{"formula": "NbS6W2", "case": "Bi_S center (next to 1 Nb and 2 W) in a sheet, 1 of 30 replaced", "xc": "r²SCAN", "substitution energy [eV]": 2.58}
{"formula": "HfTiGe2Si2", "sg": "C2", "case": "(100) surface, 6.5 Å film", "xc": "GGA-PBEsol", "mean distance to the nearest neighbour [Å]": 2.602, "distance between the film's outermost nuclei [Å]": 4.533, "shortest distance between two atoms [Å]": 2.505}
{"formula": "C2NNb3Ta3", "sg": "P3, No. 143", "xc": "LAK", "remark": "doubtful: it includes the strain energy of another functional's geometry", "energy of mixing from TaNbN and TaNbC in the P31m structure [meV/atom]": -14.13}
{"formula": "ordered Si1.5Ge0.5C(100) surface", "sg": "I-4m2, No. 119", "case": "9.8 Å thick film", "xc": "GGA-PBEsol", "surface energy [J/m²]": 1.17}
{"formula": "3R-MoS2", "sg": "R3m, No. 160", "case": "two-dimensional structure, 1 monolayer", "xc": "r2SCAN+rVV10", "ionization potential [eV]": 6.16, "measured": "MoS2 (2H monolayer, P63/mmc): ionisation energy 6.02 eV (monolayer, UPS)"}
{"formula": "AlIn2P3(100) surface", "sg": "I-4m2, No. 119", "case": "8.1 Å thick film", "xc": "SevenNet-0 (machine-learned potential)", "surface energy [J/m²]": 0.60}
{"formula": "L12 AlFe3", "sg": "Pm-3m, No. 221", "xc": "r2SCAN+rVV10", "remark": "doubtful: it includes the strain energy of another functional's geometry", "energy of formation [eV per atom]": -0.18, "measured": "AlFe3 (Fm-3m): formation enthalpy -78 kJ/mol, or -0.202 eV/atom (assessed experimental data)"}
{"formula": "AlB4P5", "sg": "Cm, No. 8", "case": "V_B⁰ center (site 2 of 4), 30-atom supercell, elemental reference states", "xc": "PET-OMat-S (machine-learned potential)", "defect formation energy [eV]": 2.78}
{"formula": "ordered W0.5Mo0.5O3", "sg": "Pm, No. 6", "case": "two-dimensional structure, 2L", "xc": "rev-vdW-DF2", "remark": "doubtful", "ionization potential [eV]": 7.87}
{"formula": "Al2GaInN4", "sg": "P-42m, No. 111", "case": "V_In⁰ center, 32-atom supercell, elemental reference states", "xc": "PBE+D3(BJ)", "defect formation energy [eV]": 5.88}
{"formula": "GeSSb2Te3", "case": "two-dimensional structure", "xc": "LDA", "calculated band gap [eV]": 0.28}
{"formula": "C54 TiSi2", "sg": "Fddd", "case": "(010) surface, 10.2 Å film", "xc": "GGA-PBEsol", "density of states within about 0.2 eV of the Fermi level [states/eV per atom]": 0.569}
{"formula": "C2SiTi", "sg": "P3m1, No. 156", "case": "Ti_Si⁰ center (site 1 of 2), 32-site supercell", "xc": "HSEsol", "calculated widest gap near the Fermi level [eV]": 1.712, "calculated gap between filled and empty levels [eV]": 1.712}
{"formula": "CoGeNiSi3(11-20) surface", "sg": "R3m, No. 160", "case": "7.6 Å thick film", "xc": "r²SCAN", "surface energy [J/m²]": 1.46}
{"formula": "SC16 AlAs(001) surface", "case": "3.5 Å thick film", "xc": "HSE06@PBE", "calculated band gap [eV]": 2.63, "measured": "bulk AlAs (phase not stated): band gap 2.22 eV (77 K, indirect, excitonic gap, photoluminescence)"}
{"formula": "alpha-quartz O2Si(0001) surface", "sg": "P3121, No. 152", "case": "9.2 Å thick film", "xc": "r²SCAN", "ionization potential [eV]": 8.74, "measured": "O2Si (amorphous): ionisation energy 9.4 eV"}
{"formula": "BPS4(100) surface", "sg": "I-4, No. 82", "case": "7.9 Å thick film", "xc": "PW91", "ionization potential [eV]": 5.62}
{"formula": "Ti2TaAl3", "sg": "Pmmm", "case": "(110) surface, 6.9 Å film", "xc": "GGA-PBEsol", "work function [eV]": 4.48}
{"formula": "NiPtSi2(100) surface", "sg": "Pmn21, No. 31", "case": "10.6 Å thick film", "xc": "GGA-PBEsol", "density of states within about 0.2 eV of the Fermi level [states/eV per atom]": 0.365}
{"formula": "AlNZr2 MAX phase", "case": "Hf_Zr center, Hf doping level: 6.25%", "xc": "GGA-PBEsol", "lattice constant a [Å]": 3.218, "lattice constant c [Å]": 14.31, "mean distance from the doped site to its 3 nearest neighbours [Å]": 2.207, "change in volume per atom [%]": -0.372}
{"formula": "Al3Ir", "sg": "Pm-3m, No. 221", "case": "Mn_Ir center, 1 of 8 replaced", "xc": "GGA-PBEsol", "density of states within about 0.4 eV of the Fermi level [states/eV per atom]": 0.347, "spin polarisation near the Fermi level [%]": -14.77, "net spin moment of the cell [μB]": 1.882, "largest spin moment on one atom [μB]": 2.031}
{"formula": "sellaite (F2Mg)", "xc": "PET-MAD-S 1.6 (machine-learned potential)", "volume [Å³ per atom]": 10.8, "measured": "volume 10.73 Å³/atom (diffraction)"}
{"formula": "β-FeP4(001) surface", "case": "13.7 Å thick film", "xc": "LDA", "remark": "doubtful", "work function [eV]": 5.44}
{"formula": "C3HfNbTa", "sg": "I4mm, No. 107", "case": "V_C⁰ center (next to 1 Hf, 1 Nb and 4 Ta), 30-site supercell", "xc": "GGA-PBE", "density of states within about 0.4 eV of the Fermi level [states/eV per atom]": 0.312}
{"formula": "Na2CdPb", "sg": "F-43m", "xc": "GGA-PBE", "density of states within about 0.2 eV of the Fermi level [states/eV per atom]": 0.220, "mean Fermi velocity [10⁵ m/s]": 6.871}
{"formula": "Mo3N4Ta3(110) surface", "sg": "P4mm, No. 99", "case": "8.6 Å thick film", "xc": "GGA-PBE", "density of states within about 0.2 eV of the Fermi level [states/eV per atom]": 0.586}
{"formula": "FeB-type HfSi", "sg": "Pnma", "case": "(100) surface, 10.2 Å film", "xc": "r²SCAN", "work function [eV]": 2.69}
{"formula": "SeTeW", "sg": "P63mc, No. 186", "case": "two-dimensional structure, 1 monolayer", "xc": "rev-vdW-DF2", "remark": "doubtful", "electron affinity [eV]": 4.09}
{"formula": "Ga3AlN4", "sg": "Cm", "case": "(010) surface, 6.4 Å film", "xc": "HSE06@PBE", "electron affinity [eV]": 3.57}
{"formula": "Ag6InSn", "sg": "P4/mmm", "xc": "LDA", "remark": "doubtful", "density of states within about 0.4 eV of the Fermi level [states/eV per atom]": 0.317}
{"formula": "1T-HfS2", "sg": "P-3m1, No. 164", "xc": "LDA+SOC", "calculated smallest direct gap [eV]": 1.552}
{"formula": "Mg2O3Zn(001) surface", "sg": "Immm, No. 71", "case": "9.1 Å thick film", "xc": "r²SCAN", "surface energy [J/m²]": 2.33}